Formula; Space group; measured; Theory; Volume [Å³ per atom]
KSbS2; Cc; -; r²SCAN+rVV10; 30
MgCo2Ni2B4; P-4m2; -; PBE; 9
Al₃CrO₆; No. 167; -; r²SCAN+U; 9
CdB₂S₄; No. 82; -; PBE; 17
Li3Ca2Ni3N3; P-62m; -; r²SCAN; 15
Cs₂Ta₄O₁₁; No. 166; -; r²SCAN; 20
ScSI; Pmmn; -; HSE06+D3; 28
Ba2Co2O5; Ima2; -; r²SCAN+U; 15
Cs₂Rb₃Li₂F₇; No. 139; -; r²SCAN+rVV10; 19
MgGaOBr2F; P-1; -; r²SCAN+rVV10; 19
LiMgAlF₆; No. 3; -; r²SCAN; 10
LiMnGe; No. 216; -; r²SCAN; 18
NOCl₂; No. 2; -; r²SCAN+D3; 22
LaCuSi; No. 187; LaCuSi (P63/mmc): volume = 21.41 Å³/atom (diffraction); r²SCAN; 21
NaVF₃; No. 70; -; r²SCAN+rVV10; 14
NaBa2ReO6; Fm-3m; volume = 14.18 Å³/atom (diffraction); r²SCAN+rVV10; 14
Rb₃Cu₈Se₆; No. 12; volume = 21.53 Å³/atom (diffraction); r²SCAN; 21
defect chalcopyrite CdAl₂S₄; No. 82; volume = 22.82 Å³/atom (diffraction); r²SCAN; 23
Cs₃Au₅Te₄; No. 12; -; r²SCAN+rVV10; 39
LaYCu2Te4; C2/m; -; HSEsol; 28
BaZnGe; No. 194; volume = 27.68 Å³/atom (diffraction); r²SCAN; 28
cubic perovskite RbSnBr3; Pm-3m; -; HSEsol; 38
anticotunnite Mg₂Si; -; Mg2Si (Fm-3m): volume = 21.34 Å³/atom (diffraction); PBE; 20
SrFe₂F₆; No. 15; -; r²SCAN+U; 15